First-principles data

Task: estimate the HSE06 hybrid DFT result for SrCu2O2 in I41/amd.
Answer: calculated band gap 3.19 eV
In the lab, it shows a band gap of 3.2 eV (p-type).

Task: estimate the r²SCAN+rVV10 result for CuAu-type AgInS2.
Answer: net magnetization 0.00 μB per atom

Q: What does r²SCAN+rVV10 give for defect chalcopyrite HgGa2Se4 in I-4?
A: The modulus of rigidity is 21 GPa and the E is 55 GPa.

Q: What does r2SCAN meta-GGA give for Ti8V24BC7 in Pm (no spin)?
A: The heat of formation is -0.33 eV per atom.

Task: estimate the r²SCAN+U result for DyCr(BO3)2 in R-3.
Answer: density 5.42 g/cm3 and decomposition energy ΔEd (compound minus competing phases) 19 meV/atom

Task: estimate the r²SCAN+U result for Fe2GeO4 in Fd-3m.
Answer: density 5.50 g/cm3 and decomposition energy ΔEd (compound minus competing phases) -43 meV/atom
Measurements on it find a density of 5.55 g/cm³ (spinel).

Task: estimate the r2SCAN meta-GGA result for Lu4GeSe3 in I4/mmm.
Answer: net magnetization 0.00 μB per atom

Task: estimate the r2SCAN meta-GGA result for CdZn2S3 in Cc.
Answer: density 4.40 g/cm3, decomposition energy ΔEd (compound minus competing phases) 10 meV/atom and cohesive energy (E_coh) 3.06 eV per atom

Task: estimate the r²SCAN+rVV10 result for HfSnO4 in P2/c.
Answer: bulk modulus B 199 GPa

Q: What does r2SCAN meta-GGA give for a Sc5Rh2In4(010) slab in Pbam?
A: The vacuum work function is 3.63 eV.

Task: estimate the r²SCAN+rVV10 result for YCu2ScTe4 in P2/m.
Answer: density 5.98 g/cm3, decomposition energy ΔEd (compound minus competing phases) 29 meV/atom and cohesive energy (E_coh) 4.33 eV per atom

Q: What does HSE06 hybrid DFT give for Ag3BiSe4 in Cm?
A: The calculated direct gap Eg^dir is 0.34 eV and the calculated electronic band gap Eg with SOC included is 0.07 eV.

Task: estimate the r²SCAN+rVV10 result for SnGeO3 in R-3.
Answer: net magnetization 0.00 μB per atom

Task: estimate the r2SCAN meta-GGA result for the (211) surface of TiNi27Si26 in Pm-3m (no spin) (remark: perhaps lowered by a distortion).
Answer: γ_surf 0.69 J/m2

Q: What does learned potential, on a structure that it relaxed and DFT didn't give for a Hf3Cr2Ga6(011) slab in Pmmn?
A: The adsorption energy of OH predicted by a machine-learned interatomic potential on its own optimized structure, with no DFT optimization is -1.93 eV.

Task: estimate the r2SCAN meta-GGA result for alpha-Y2Si2O7 in P-1.
Answer: average volume per atom 11.9 Å³/atom
Measurements on it find a volume of 11.89 Å³/atom (diffraction).

Task: estimate the r²SCAN+U result for Sr16CuCr7Sb8O48 in I4/m.
Answer: heat of formation -2.56 eV per atom

Task: estimate the r2SCAN meta-GGA result for La3Ag4Si4 in Immm.
Answer: density 6.60 g/cm3, decomposition energy ΔEd (compound minus competing phases) 29 meV/atom, cohesive energy (E_coh) 4.36 eV per atom and D(EF) 0.42 per eV per atom

Task: estimate the r2SCAN meta-GGA result for Ir7Zn in Fm-3m.
Answer: net magnetization 0.00 μB per atom

Task: estimate the DFT (PBEsol) result for NbAs in I41md.
Answer: density 8.13 g/cm3, decomposition energy ΔEd (compound minus competing phases) -111 meV/atom and D(EF) 0.07 per eV per atom
When NbAs (I41md) is measured, the density is 7.93 g/cm³ (tetragonal).

Q: What does the study of adsorption in HSE06+D4 (starting from r²SCAN's structures) give for the (10-11) surface of Ag12HgS6 in R-3?
A: The ΔE_ads(CO) at the HSE06-D4 level is -0.33 eV.

Q: What does r2SCAN meta-GGA give for BeIn2Se4 in I-42m?
A: The density is 5.03 g/cm3, the decomposition energy ΔEd (compound minus competing phases) is -5 meV/atom and the cohesive energy (E_coh) is 3.44 eV per atom.

Q: What does r²SCAN+U give for Ba3Fe3Ge2NbO14 in P321?
A: The modulus of rigidity is 36 GPa and the E is 95 GPa.

Q: What does r2SCAN meta-GGA give for a Pa3Pd7P4(20-1) slab in C2/m?
A: The γ_surf is 1.36 J/m2.